| Formula | Symmetry | System | Functional | Remark | Result | experiment |
|---|---|---|---|---|---|---|
| CuAs2O4 | P42/mbc | - | r²SCAN | - | volume 15.0 A^3/atom | volume = 14.65 Å³/atom (diffraction) |
| CsCl-type cesium iodide | - | - | B3LYP | - | stiffness matrix element C33 20.0 GPa; stiffness matrix element C44 2.6 GPa; stiffness matrix element C66 2.6 GPa | C44 = 6.2 GPa (single crystal, 298 K, adiabatic) |
| defect chalcopyrite mercury thiogallate | - | on the r2SCAN structure | r2SCAN0 | - | calculated band gap 3.56 eV | band gap = 2.84 eV (300 K, same data interpreted as direct gap, unpolarized, optical measurements) |
| CaZn₂P₂ | No. 164 | on the r2SCAN structure | DD-r2SCANH with spin-orbit coupling | - | calculated band gap 1.60 eV | - |
| Tl₄Ta₂S₁₁ | No. 2 | on the r2SCAN+rVV10 structure | HSE | - | calculated band gap 2.15 eV | - |
| HoPO4 | I41/amd | - | HSE | - | stiffness matrix element C33 390 GPa; stiffness matrix element C44 78.9 GPa; stiffness matrix element C66 20.2 GPa | - |
| BiCu₃O₂(SeO₃)₂Cl | No. 59 | - | r2SCAN+D4 | - | magnetic moment 0.20 μB per atom | - |
| ordered Ba₀.₉Sr₀.₁TiO₃ | No. 75 | - | PBE+D3 | of the electrons alone, at long wavelengths | optical index n 2.46; optical birefringence 0.159 | - |
| α-magnesium hydride | - | - | B3LYP | - | calculated minimum direct energy gap 6.41 eV | - |
| Bi₆Cu₃S₁₀I | No. 62 | - | HSE06+D3 | - | calculated minimum direct energy gap 1.46 eV | - |
| HfGeO4 | I41/a | - | SCAN | - | ΔEf -2.80 eV/atom | - |
| Ba₃GeS₅ | No. 62 | on the r2SCAN+rVV10 structure | G₀W₀@r2SCAN | - | calculated band gap 3.82 eV | band gap = 3.0 eV (orthorhombic, single crystal) |
| tetragonal BiOBr | P4/nmm | on the r2SCAN+rVV10 structure | LC-ωPBE | - | calculated band gap 7.66 eV | band gap = 2.64 eV (matlockite, indirect) |
| CuHg(SeO3)2 | P21/c | - | r2SCANh | - | a-axis length 7.551 angstrom; unit-cell edge length b 10.460 angstrom; unit-cell edge length c 7.487 angstrom; β angle 94.88 ° | - |
| C15 GdPt₂ | - | - | PET-OMATPES (a learned potential that was trained on r2SCAN), at its own relaxed structure and not DFT's | - | volume 18.9 A^3/atom | volume = 18.54 Å³/atom (diffraction) |
| monoclinic diboron trisulfide | - | - | GGA-PBEsol | - | volume 20.7 A^3/atom | volume = 20.04 Å³/atom (diffraction) |